DFT results

According to GGA-PBE, orthorhombic VCrO4 has an a of 5.589 angstrom, a b of 8.359 angstrom, a c of 6.101 angstrom, a density ρ of 3.891 g/cc and a nearest-neighbor distance averaged over all atoms of 1.765 angstrom. Experiment gives it a = 5.589, b = 8.252, c = 5.993 Å (on the paper's own axes).
According to GGA-PBEsol, MoTiGeSi3 in C2 ((001) biaxial strain, ε = -2.25%) has a DOS within ~0.2 eV of E_F of 0.400 states/eV per atom, an E_strain of 15.41 meV per atom and a half-trace of the in-plane stress tensor (compression negative) of -8.071 GPa.
At the PET-MAD-S 1.6 (machine-learned potential) level, InGa5Al2As8 in Cm shows an E_form of -0.5 eV/atom.
At the SCAN level, a 2D slab of Bi2PbSe4 (+1% in-plane uniaxial strain perpendicular to the shortest lattice vector) shows an E_vac − E_VBM of 6.1 eV.
At the vdW-DF level, SnHfO4 in Cmmm shows a computed bandgap of 1.8 eV.
According to LDA, Ga4Se3S in P3m1 has a harmonic mean of the directional hole effective masses of 0.260 m_0.
At the revPBE level, HfCu3NaSe4 in P-43m shows a harmonic mean of the directional hole effective masses of 0.702 m_0.
At the PET-OMat-S (machine-learned potential) level, AuInNa6S4 in R-3 (remark: without LO-TO splitting) shows a highest phonon wavenumber at q = 0 (without LO–TO splitting) of 306 1/cm.
At the r²SCAN level, Ta5VC6 in P-3m1 (using the ZrTa5C6 cell parameters) shows a DOS within ~0.4 eV of E_F of 0.371 states/eV per atom.
At the r²SCAN level, SbFeO2F2 in C2/c (external pressure of 2 GPa) shows an a of 11.81 angstrom, a b of 4.922 angstrom, a c of 5.432 angstrom, a density ρ of 5.378 g/cc, a nearest-neighbor distance averaged over all atoms of 1.957 angstrom and a shortest bond length from Sb to its first coordination sphere of 2.002 angstrom. Measurements on SbFeO2F2 (C2/c) find a = 11.913, b = 4.96, c = 5.5 Å (single crystal, 293 K, single-crystal X-ray diffraction, on the paper's own axes).
According to LDA, BaAl2HfO6 in R32 (remark: doubtful: it includes the strain energy of another functional's geometry) has an E_form of -3.3 eV/atom.
At the GGA-PBE level, Al2AsBi in P3m1 shows an E_form of -0.1 eV/atom.